First-principles data

Crystal & Symmetry & System & Method & Result & experiment \\
\hline
silica & Ima2 & nitrogen at the oxygen position (site 3 of 3), 4.17% N & PBEsol & unit cell dimension a 9.926 Å; lattice constant b 8.571 Å; lattice parameter c 5.117 Å; doped-site bond distance d_avg, averaged over the 2 nearest neighbours 1.699 Å; ΔV/V (per-atom volumes) 0.420 % & - \\
Si8CGe7 & Amm2 & antimony at the germanium position (site 2 of 4), 14.3% Sb & r2SCAN & unit cell dimension a 3.899 Å; lattice constant b 15.29 Å; lattice parameter c 10.85 Å; doped-site bond distance d_avg, averaged over the 4 nearest neighbours 2.559 Å; ΔV/V (per-atom volumes) 2.927 % & - \\
Hg2ZnSeTe2 & Imm2 & - & PBEsol & unit cell dimension a 4.382 Å; lattice constant b 4.417 Å; lattice parameter c 18.71 Å; density 7.344 g/cc; mean nearest-neighbour (NN) spacing 2.654 Å; minimum distance between any two atoms 2.514 Å & - \\
Na2Pt & Cmcm & cobalt at the platinum position, under +1.5% of biaxial strain in the (10-10) plane, 1 in 8 & PBE & unit cell dimension a 5.014 Å; lattice parameter c 6.226 Å; doped-site bond distance d_avg, averaged over the 11 nearest neighbours 3.228 Å; ΔV/V (per-atom volumes) 0.643 % & - \\
MgZnGeO4 & Imma & - & PBEsol & unit cell dimension a 5.874 Å; lattice constant b 5.889 Å; lattice parameter c 8.543 Å & - \\
YAgIn & I4mm & - & PBE & unit cell dimension a 3.489 Å; lattice parameter c 11.60 Å; density 7.332 g/cc; mean nearest-neighbour (NN) spacing 3.034 Å; minimum distance between any two atoms 2.978 Å & - \\
pyrite-type copper ditelluride & - & - & PBE & unit cell dimension a 6.654 Å & a = 6.6 Å \\
Ruddlesden–Popper Ba3Zr2O7 & - & arsenic at the oxygen position (site 2 of 3), 14.3% As & PBEsol & unit cell dimension a 4.227 Å; lattice parameter c 24.08 Å; doped-site bond distance d_avg, averaged over the 2 nearest neighbours 2.822 Å; ΔV/V (per-atom volumes) 13.71 % & - \\
ordered HfS1.5Se0.5 & - & nanosheet & r2SCAN & unit cell dimension a 3.681 Å; lattice constant b 6.369 Å; thickness d from the bottommost to the topmost atom 3.025 Å & - \\
Mo3SSe4Te & Cm & phosphorus at the selenium position (site 1 of 4), 1 in 12 & PBE+D3(BJ) & unit cell dimension a 12.57 Å; lattice constant b 3.309 Å; lattice parameter c 9.907 Å; doped-site bond distance d_avg, averaged over the 3 nearest neighbours 2.418 Å; ΔV/V (per-atom volumes) -2.434 % & - \\
Ga3PAs2 & Imm2 & Se substituting for P, 1 in 5 & PBEsol & unit cell dimension a 3.995 Å; lattice constant b 11.90 Å; lattice parameter c 5.614 Å; doped-site bond distance d_avg, averaged over the 4 nearest neighbours 2.546 Å; ΔV/V (per-atom volumes) 2.212 % & - \\
trigonal Se & P3221 & under +1.6% of biaxial strain in the (0001) plane & PBEsol & unit cell dimension a 4.123 Å; lattice parameter c 5.068 Å & unstrained Se (grey hexagonal, P3121): a = 4.366, c = 4.959 Å \\
ordered TiTe0.25S0.75 & P-6m2 & tungsten at the titanium position (3-fold site), 6.25% W & r2SCAN & unit cell dimension a 3.364 Å; lattice parameter c 13.29 Å; doped-site bond distance d_avg, averaged over the 3 nearest neighbours 2.467 Å; ΔV/V (per-atom volumes) -0.403 % & - \\
WO3 & P21/c & - & PBEsol & unit cell dimension a 5.310 Å; lattice constant b 5.265 Å; lattice parameter c 7.713 Å; density 7.141 g/cc; β (conventional cell) 90.74 degrees; mean interatomic distance between tungsten and its 6 nearest neighbouring atoms 1.919 Å & WO3 (α): density 7.29 g/cm³ (theoretical (fully dense) density) \\
KNb4O5F & P4/mmm & - & r2SCAN & unit cell dimension a 4.161 Å; lattice parameter c 8.376 Å & a = 4.155, c = 8.377 Å (X-ray diffraction) \\
ordered W0.5Mo0.5Te2 & Cm & vanadium at the tungsten position, 1 in 6 & rVV10 & unit cell dimension a 14.14 Å; lattice constant b 3.623 Å; lattice parameter c 6.276 Å; doped-site bond distance d_avg, averaged over the 6 nearest neighbours 2.724 Å; ΔV/V (per-atom volumes) -0.792 % & - \\
ordered Ge1.5Si1.5N4 & C2 & - & LDA & unit cell dimension a 9.315 Å; lattice constant b 6.602 Å; lattice parameter c 6.542 Å & - \\
CSi3 & P3m1 & boron at the silicon position (site 6 of 6), 1 in 24 & PBE & unit cell dimension a 3.377 Å; lattice parameter c 11.62 Å; doped-site bond distance d_avg, averaged over the 4 nearest neighbours 1.974 Å; ΔV/V (per-atom volumes) -3.716 % & - \\
CuAu-ordered Ga0.5Al0.5N & P-4m2 & - & PBE & unit cell dimension a 3.168 Å; lattice parameter c 4.462 Å & - \\
Sc2InN3 & I4/mmm & - & PBEsol & unit cell dimension a 3.196 Å; lattice parameter c 13.65 Å; density 5.876 g/cc; mean nearest-neighbour (NN) spacing 2.213 Å; minimum distance between any two atoms 2.190 Å & - \\
beta-MoB2 & R-3m & O substituting for B (site 1 of 2), 1 in 16 & PBEsol & unit cell dimension a 3.015 Å; lattice parameter c 20.84 Å; doped-site bond distance d_avg, averaged over the 3 nearest neighbours 2.120 Å; ΔV/V (per-atom volumes) 1.051 % & - \\
ordered Zr0.5Ti0.5GeSi & C2 & aluminum at the silicon position (10-fold site), 25% Al & PBEsol & unit cell dimension a 5.045 Å; lattice constant b 8.611 Å; lattice parameter c 5.108 Å; doped-site bond distance d_avg, averaged over the 10 nearest neighbours 2.815 Å; ΔV/V (per-atom volumes) 1.821 % & - \\
Sb6S2Se3Te4 & P1 & - & PBE+D3(BJ) & unit cell dimension a 4.100 Å; lattice constant b 9.895 Å; lattice parameter c 10.82 Å & - \\
GaBAs2 & P-4m2 & silicon at the gallium position, 10% Si & PBE & unit cell dimension a 3.700 Å; lattice parameter c 5.423 Å; doped-site bond distance d_avg, averaged over the 4 nearest neighbours 2.383 Å; ΔV/V (per-atom volumes) -0.192 % & - \\
Zr10Sn7 & P-31m & indium at the tin position (6-fold site), 1 in 14 & PBEsol & unit cell dimension a 8.587 Å; lattice parameter c 5.861 Å; doped-site bond distance d_avg, averaged over the 6 nearest neighbours 2.822 Å; ΔV/V (per-atom volumes) -0.055 % & - \\
TaWS4 & P-6m2 & lanthanum at the tantalum position, 1 in 4 & r²SCAN+D3(BJ) & unit cell dimension a 3.335 Å; lattice parameter c 12.32 Å; doped-site bond distance d_avg, averaged over the 6 nearest neighbours 2.680 Å; ΔV/V (per-atom volumes) 5.859 % & - \\
GaB2P3 & P21 & - & PBE & unit cell dimension a 3.383 Å; lattice constant b 5.657 Å; lattice parameter c 9.189 Å & - \\
ordered Cd0.25Zn0.75Te & Pm & aluminum at the zinc position (site 3 of 3), 16.7% Al & r2SCAN & unit cell dimension a 7.126 Å; lattice constant b 4.400 Å; lattice parameter c 7.828 Å; doped-site bond distance d_avg, averaged over the 4 nearest neighbours 2.708 Å; ΔV/V (per-atom volumes) 1.684 % & - \\
GeSi5 & I-4m2 & - & PBEsol & unit cell dimension a 3.874 Å; lattice parameter c 16.43 Å & - \\
ordered Sn0.5Ge0.5O2 & Pmn21 & aluminum at the tin position, 1 in 4 & PBE & unit cell dimension a 3.032 Å; lattice constant b 9.258 Å; lattice parameter c 4.598 Å; doped-site bond distance d_avg, averaged over the 6 nearest neighbours 1.943 Å; ΔV/V (per-atom volumes) -3.070 % & - \\
ordered Cd0.5Hg0.5Br2 & P-4m2 & selenium at the bromine position (next to 2 Hg), under +0.75% of biaxial strain in the (001) plane, 1 in 16 & PBE+D3(BJ) & unit cell dimension a 4.205 Å; lattice parameter c 11.13 Å; doped-site bond distance d_avg, averaged over the 2 nearest neighbours 2.562 Å; ΔV/V (per-atom volumes) -1.176 % & - \\
CsCl-type cobalt monosilicide & Pm-3m & platinum at the cobalt position, 6.25% Pt & PBEsol & unit cell dimension a 2.776 Å; doped-site bond distance d_avg, averaged over the 8 nearest neighbours 2.505 Å; ΔV/V (per-atom volumes) 2.569 % & - \\